At the DD-r²SCANH with spin-orbit coupling level, AlSb in F-43m (on the r2SCAN+rVV10 structure) shows a calculated direct band gap of 2.33 eV. As measured, it has a smallest direct gap of 2.22 eV.

According to r²SCAN0, Na₂In₂SiS₆ in Cc has a calculated direct band gap of 4.51 eV. Measurements on it find a band gap of 3.27 eV (monoclinic).

At the r2SCAN level, CdI2-type zirconium diselenide shows a calculated direct band gap of 1.43 eV. Measurements on ZrSe2 (P-3m1) find a smallest direct gap of 1.61 eV.

At the HSE06, corrected for spin-orbit coupling level, elpasolite cesium silver bismuth chloride shows a calculated direct band gap of 2.97 eV.

At the r²SCAN0 level, Na2Zn3(SeO3)4 in C2/c shows a calculated direct band gap of 6.41 eV.

According to vdW-DF-cx, Sn2Ta2O7 in Fd-3m has a calculated direct band gap of 1.63 eV.

According to optB88-vdW, Na₂CdSnS₄ in C2 has a calculated direct band gap of 1.80 eV.

At the HSE06 level, KZn₄(BO₃)₃ in P2/c shows a calculated direct band gap of 4.74 eV.

At the HSEsol level, RbFeMo2O8 in P-3m1 shows a calculated direct band gap of 3.90 eV.

At the HSEsol level, SiI₄ (silicon tetraiodide) in Pa-3 shows a calculated direct band gap of 3.89 eV.

According to G₀W₀@r²SCAN, NaInO₂ (sodium indate) in R-3m (on the r2SCAN structure) has a calculated direct band gap of 4.31 eV. In the lab, it shows a band gap of 3.9 eV (rhombohedral delafossite, powder, diffuse reflectance spectroscopy).

According to HSE06+D3, pyrite-type osmium disulfide has a calculated direct band gap of 1.47 eV.

According to HSE06, antifluorite Rb2O in Fm-3m has a calculated direct band gap of 3.27 eV.

According to r²SCANh, Ba2ZnSi2O7 in C2/c has a calculated direct band gap of 5.83 eV.

At the CAM-B3LYP level, PbVO₂(SeO₃)F in Pbca (on the r2SCAN structure) shows a calculated direct band gap of 7.09 eV.

At the HSE06 level, ZnB₁₂O₁₄(OH)₁₀ in P2₁/c shows a calculated direct band gap of 7.88 eV.

At the PBE0 level, Pb3O4 in P42/mbc (on the r2SCAN structure) shows a calculated direct band gap of 2.84 eV.

At the B3LYP level, alpha-zirconium tungstate shows a calculated direct band gap of 5.57 eV. Experiment gives it a band gap of 4.0 eV.

According to HSEsol, TlPbI₃ (thallium lead iodide) in Cmcm has a calculated direct band gap of 2.70 eV. In experiments on TlPbI3 (Cmcm), the band gap is 2.23 eV (powder, 295 K, diffuse reflectance).

At the HSE06+D3 level, rutile-type nickel fluoride (remark: D3 may have made this false) shows a calculated direct band gap of 5.98 eV. Measurements on NiF2 (P42/mnm) find a band gap of 9.0 eV.

According to vdW-DF-cx, β-NaFeO2-type zinc germanium nitride has a calculated direct band gap of 1.82 eV. Experiment gives ZnGeN2 (Pna21) a band gap of 3.3 eV (orthorhombic).

According to r²SCANh, triclinic ruthenium tetraphosphide has a calculated direct band gap of 2.08 eV. In experiments on RuP4 (P-1), the band gap is 0.64 eV (h, triclinic, powder, 400 to 550 K, thermal gap, twice the resistivity activation energy, resistivity vs temperature).

At the TASK level, CsBi₃Se₅ in Pnma (on the r2SCAN+rVV10 structure) shows a calculated direct band gap of 1.92 eV.

At the vdW-DF-cx level, NaIn(TeO₃)₂ in Pbca shows a calculated direct band gap of 2.92 eV.

According to r²SCAN0, Zn₂In₂S₅ in R3m (on the r2SCAN+rVV10 structure) has a calculated direct band gap of 1.68 eV. Experiment gives it a band gap of 2.7 eV (IIIa, 300 K, direct, E perpendicular to c, absorption).

According to CAM-B3LYP, chernovite-(Y) (yttrium arsenate) (on the r2SCAN structure) has a calculated direct band gap of 9.37 eV.

According to evGW0, wolframite indium tantalate (on the r2SCAN structure) has a calculated direct band gap of 6.16 eV.

At the r2SCAN level, scheelite-type potassium periodate shows a calculated direct band gap of 3.15 eV.

According to B3LYP, forsterite (magnesium orthosilicate) (on the r2SCAN structure) has a calculated direct band gap of 7.13 eV. Experiment gives it a band gap of 8.8 eV (forsterite).

At the HSE06 level, KSbSe₂ in P-1 (remark: it relaxed far from the starting structure) shows a calculated direct band gap of 1.98 eV.

At the G₀W₀@r²SCAN level, In₂Te₃ (indium(III) telluride) in Imm2 (on the r2SCAN+rVV10 structure) shows a calculated direct band gap of 1.25 eV. Experiment gives In2Te3 (F-43m) a smallest direct gap of 1.14 eV (298 K).

According to DD-RSH-CAM with spin-orbit coupling, wurtzite magnesium telluride (on the r2SCAN+rVV10 structure) has a calculated direct band gap of 3.79 eV. In the lab, it shows a band gap of 3.49 eV (β, wurtzite, direct).